NaSc(SeO3)2 in #62 by LAK → unit cell dimension a 12.872 Å, lattice constant b 5.505 Å, lattice parameter c 8.176 Å; vs experiment: a = 12.807, b = 5.465, c = 8.141 Å (298 K, diffraction, on the paper's own axes)
CuCd(SeO3)2 in #14 by r2SCAN0 → unit cell dimension a 7.459 Å, lattice constant b 10.405 Å, lattice parameter c 7.282 Å, ∠(a, c) 94.16 degrees
yttrium tritelluride (YTe3) in #63 by BEEF-vdW → unit cell dimension a 4.362 Å, lattice constant b 26.407 Å, lattice parameter c 4.362 Å
Y5Pb3 in #193 by RPBE → unit cell dimension a 9.153 Å, lattice parameter c 6.734 Å
β-ruthenium tetraphosphide in #2 by hybrid DFT (HSE06) → unit cell dimension a 4.704 Å, lattice constant b 7.140 Å, lattice parameter c 7.507 Å, α 111.17 degrees, ∠(a, c) 90.37 degrees, lattice angle γ 100.42 degrees; vs experiment: a = 4.713 Å (diffraction, on the paper's own axes)
β-silver monoiodide in #186 by PBE+D3 → unit cell dimension a 4.591 Å, lattice parameter c 7.531 Å; vs experiment: a = 4.596, c = 7.5 Å (iodargyrite, zincite type, 298 K, X-ray diffraction)
niobium iron antimonide half-Heusler by DFT (PBE) → unit cell dimension a 5.958 Å; vs experiment: a = 5.95 Å (half-Heusler)
NiCr2O4 in Fd-3m by HSE06+D3 (remark: D3 may have made this false) → unit cell dimension a 8.295 Å; vs experiment: a = 8.3 Å (spinel)
alpha-manganese(II) molybdate in #12 by RPBE → unit cell dimension a 10.715 Å, lattice constant b 9.776 Å, lattice parameter c 7.238 Å, ∠(a, c) 105.47 degrees; vs experiment: a = 10.469, b = 9.516, c = 7.143 Å (single crystal, single-crystal X-ray diffraction, on the paper's own axes)
hawleyite (cadmium monosulfide) by HSE06+D3 → unit cell dimension a 5.808 Å; vs experiment: a = 5.82 Å (zincblende, 300 K)
luberoite (Pt5Se4) by r2SCAN+rVV10 → unit cell dimension a 6.602 Å, lattice constant b 4.623 Å, lattice parameter c 11.162 Å, ∠(a, c) 101.55 degrees; vs experiment: a = 6.584, b = 4.602, c = 11.1 Å (single crystal, X-ray diffraction, on the paper's own axes)
Na3Li(SO4)2·6H2O in #161 by DFT (PBEsol) → unit cell dimension a 8.393 Å, lattice parameter c 30.145 Å; vs experiment: a = 8.44, c = 30.19 Å
Cr5B3 in #140 by RPBE → unit cell dimension a 5.466 Å, lattice parameter c 10.009 Å; vs experiment: a = 5.37, c = 10.188 Å (diffraction)
AgPd(IO3)3 in #2 by vdW-DF-cx → unit cell dimension a 7.181 Å, lattice constant b 8.058 Å, lattice parameter c 8.362 Å, α 63.70 degrees, ∠(a, c) 76.55 degrees, lattice angle γ 82.79 degrees
AlB2-type holmium diboride by r2SCANh → unit cell dimension a 3.276 Å, lattice parameter c 3.820 Å; vs experiment: a = 3.273 Å (AlB2 type)
PbVO2(SeO3)F in #61 by DFT (r2SCAN) → unit cell dimension a 8.159 Å, lattice constant b 12.974 Å, lattice parameter c 9.848 Å; vs experiment: a = 8.147, b = 13.026, c = 9.812 Å (293 K, diffraction, on the paper's own axes)
ScAg2 in I4/mmm by BEEF-vdW → unit cell dimension a 3.594 Å, lattice parameter c 9.074 Å; vs experiment: a = 3.519, c = 8.992 Å (MoSi2 type)
iridium trisilicide (IrSi3) in #186 by rVV10 → unit cell dimension a 4.803 Å, lattice parameter c 6.573 Å; vs experiment: a = 4.35, c = 6.63 Å (hexagonal)
cubic barium metastannate in #221 by DFT (LDA) → unit cell dimension a 4.083 Å; vs experiment: a = 4.117 Å (cubic)
thallium vanadium sulfide (Tl3VS4) in #217 by OFR2 → unit cell dimension a 7.492 Å; vs experiment: a = 7.51 Å
GdAlO3 perovskite in Pnma by B3LYP → unit cell dimension a 5.370 Å, lattice constant b 7.498 Å, lattice parameter c 5.276 Å; vs experiment: a = 5.305, b = 7.449, c = 5.254 Å (295 K, diffraction, on the paper's own axes)
K2AgIn3Se6 in C2/c by DFT (PBE) → unit cell dimension a 11.921 Å, lattice constant b 11.899 Å, lattice parameter c 21.757 Å, ∠(a, c) 98.17 degrees
rock-salt AgF in Fm-3m by vdW-DF2 → unit cell dimension a 5.119 Å; vs experiment: a = 4.922 Å (rock salt, single crystal, 100 K, single-crystal X-ray diffraction)
antifluorite disodium telluride by DFT (LDA) → unit cell dimension a 7.112 Å; vs experiment: a = 7.329 Å (antifluorite)